DFT results

## Rb2SnCl4I2 (I4/mmm)
DFT-LDA results
R at 589 nm: 13.60 %
index of refraction at 589 nm: 2.147
k at 589 nm: 0.192
index of refraction at 193 nm: 2.011
k at 193 nm: 0.984

## Bi2Se2Te (Pm)
PET-OMAD-S+D3(BJ) (machine-learned potential) results
volume: 28.2 Å3/atom
expt.: Bi2Se2Te (R-3m): volume = 29.43 Å³/atom (diffraction)

## Tl2PdF3Br (Amm2), +4.5% shear strain between [001] and [100]
MS0 results
m$_e$*: 0.88 m_e

## Hg2Zn3Se2STe2 (P1), Cm order with 54% unlike pairs
Stillinger-Weber (force field) results
relative energy vs. the Cm ordering with 46% heteroatomic pairs: 2.087 meV atom⁻¹

## Bi1 O4 Sc1 (Cmmm)
DFT (PBEsol) results
remark: without LO-TO splitting
highest optical phonon frequency at Γ: 667 cm-1

## Cr3C2 (Cmcm), +3% biaxial strain in the (001) plane
DFT (PBEsol) results
volume: 9.0 Å3/atom
expt.: unstrained Cr3C2 (Pnma): volume = 8.98 Å³/atom (diffraction)

## As2 Gd6 P3 Te1 (C2/m)
hybrid DFT (HSE06) results
D(E) averaged from about 0.4 eV below to about 0.4 eV above E$_F$: 0.170 states/eV per atom
near-E$_F$ spin polarization: 25.80 %
largest local spin magnetic moment μ$_{spin}$: 7.071 Bohr magnetons

## Co1 Pd1 Si2 (P4mm)
DFT (PBEsol) results
remark: without LO-TO splitting
highest optical phonon frequency at Γ: 388 cm-1

## Ag1 O4 Re1 (I4$_1$cd)
DFT (r2SCAN) results
remark: doubtful: two programs disagree under PBEsol
m$_e$*: 3.55 m_e

## C14H4S12 (P-1)
rVV10 results
m$_e$*: 2.46 m_e

## Al1 Pt2 Ti1 (P4/mmm), (001) biaxial strain, ε = -1%
PBEsol+DMFT results
long-time d-shell moment in the paramagnet (maximum over sites): 0.278 Bohr magnetons
maximum equal-time d-shell moment: 1.633 Bohr magnetons
quasiparticle mass enhancement 1/Z: 1.195

## C$_4$H$_{10}$N$_2$S$_4$ (P2$_1$/c)
r²SCAN+D3(BJ) results
volume: 12.2 Å3/atom